Computed values

GGA-PBEsol gives cubic NaZn₂ (Fd3̄m) a volume per atom of 18.0 Å³ per atom.
In experiments on WP (Pnma), the volume is 14.39 Å³/atom (diffraction). PET-OMAD-S (machine-learned potential) gives hexagonal WP (P6̄m2) a volume per atom of 14.2 Å³ per atom.
In the lab, unstrained Al (Fm-3m) shows a volume of 16.41 Å³/atom (diffraction). r²SCAN gives α-Al (+1% axial strain in the [001] direction) a volume per atom of 16.0 Å³ per atom.
rev-vdW-DF2 predicts that CsCl-type RhAl (1.5 GPa) has a volume per atom of 13.4 Å³ per atom.
GGA-PBEsol gives trigonal W₂Mo (P3̄m1) a volume per atom of 15.6 Å³ per atom.
DFT-LDA predicts that tetragonal CuIr (P4/mmm) has a volume per atom of 12.6 Å³ per atom.
GGA-PBEsol gives Nb4Fe4Sb3As (P-43m) a volume per atom of 16.5 Å³ per atom.
In the lab, CdF2 (Fm-3m) at ambient pressure shows a volume of 13.03 Å³/atom (diffraction). PET-OMAD-S (machine-learned potential) predicts that fluorite CdF2 (Fm-3m) (at 5 GPa) has a volume per atom of 12.5 Å³ per atom.
r²SCAN gives tetragonal Nb₃Al₅ (P4/mmm) a volume per atom of 16.3 Å³ per atom.
Experiment gives unstrained TiCu (P4/nmm) a volume of 14.22 Å³/atom (diffraction). GGA-PBEsol gives γ-TiCu (P4/nmm) (+3% biaxial strain in the (001) plane) a volume per atom of 14.2 Å³ per atom.
PET-OMat-S (machine-learned potential) gives half-Heusler ScNiSb (F-43m) a volume per atom of 18.9 Å³ per atom.
RPBE+D3 gives MgZn2O3 (I-4m2) a volume per atom of 12.4 Å³ per atom.
In the lab, Li2Te (Fm-3m) shows a volume of 22.93 Å³/atom (diffraction). optB88-vdW predicts that antifluorite Li₂Te has a volume per atom of 23.5 Å³ per atom.
GGA-PBEsol predicts that trigonal Al₆PN₅ (P31m) has a volume per atom of 11.7 Å³ per atom.
revPBE gives Rb4Br3F (Pm-3m) a volume per atom of 40.3 Å³ per atom.
Experimentally, BaCl2 (Pnma) has a volume of 29.24 Å³/atom (diffraction). GGA-PBEsol gives cotunnite-type BaCl₂ a volume per atom of 28.4 Å³ per atom.
As measured, unstrained ZnS (P63mc) has a volume of 19.81 Å³/atom (diffraction). GGA-PBE predicts that wurtzite ZnS (P6₃mc) (under biaxial strain of +1.5% in the (0001) plane) has a volume per atom of 20.7 Å³ per atom.
Measurements on NaTiS2 (R-3m) find a volume of 17.87 Å³/atom (diffraction). revTPSS gives rhombohedral NaTiS₂ (R3̄m) a volume per atom of 17.9 Å³ per atom.
In the lab, Ag (P63/mmc) shows a volume of 17.81 Å³/atom (diffraction). DFT-LDA predicts that hcp Ag has a volume per atom of 16.0 Å³ per atom.
DFT-LDA gives tetragonal ordered AgIn₀.₅Ga₀.₅Te₂ (I4̄) a volume per atom of 30.1 Å³ per atom.
MACE-MPA-0 (machine-learned potential) predicts that tetragonal RhNiAl₂ (P4/mmm) has a volume per atom of 12.8 Å³ per atom.
r²SCAN+SOC predicts that SrRh2 (Fd-3m) has a volume per atom of 19.0 Å³ per atom.
r²SCAN gives trigonal TiAgAl₂ (P3m1) a volume per atom of 16.4 Å³ per atom.
Experiment gives Be (P63/mmc) a volume of 8.11 Å³/atom (diffraction). MACE-MPA-0 (machine-learned potential) gives hexagonal Be (P6₃/mmc) a volume per atom of 7.8 Å³ per atom.
DFT-LDA gives tetragonal KLiS (P4/nmm) a volume per atom of 19.9 Å³ per atom.
Measurements on PtS (P42/mmc) find a volume of 18.36 Å³/atom (diffraction). AM05 gives cooperite (PtS) a volume per atom of 18.4 Å³ per atom.
DFT-LDA predicts that tetragonal Hf₂Si (I4/mcm) has a volume per atom of 17.8 Å³ per atom.
Measurements on NaBr (Fm-3m) find a volume of 26.65 Å³/atom (305 K, diffraction). GGA-PBEsol predicts that NaCl-type NaBr has a volume per atom of 26.1 Å³ per atom.
r²SCAN gives hexagonal ordered Hf₀.₅Ti₀.₅N (P6̄m2) a volume per atom of 10.6 Å³ per atom.
GGA-PBE predicts that wurtzite MgSe (P6₃mc) (under biaxial strain of +1% in the (0001) plane) has a volume per atom of 27.8 Å³ per atom.
In the lab, unstrained CaTe (Fm-3m) shows a volume of 31.93 Å³/atom (diffraction). PET-OMat-S (machine-learned potential) predicts that rock-salt CaTe (Fm-3m) (+2% biaxial strain in the (001) plane) has a volume per atom of 33.8 Å³ per atom.
In the lab, unstrained Li3Sb (Fm-3m) shows a volume of 17.64 Å³/atom (diffraction). CHGNet 0.3.0 (machine-learned potential) predicts that β-Li₃Sb (under biaxial strain of -1.6% in the (001) plane) has a volume per atom of 17.8 Å³ per atom.